Simulation summary

Calculations on FeRh3Zr4 (space group P4/mmm) with DFT-r2SCAN yield a formation enthalpy of -0.6 eV/atom. Measurements on CaMn2O4 (Pbcm) find a volume of 10.82 Å³/atom (20 K, diffraction). With r2SCAN+U, we obtain for CaMn2O4 (space group I4_1/a) a cell volume per atom of 12 Å^3/atom.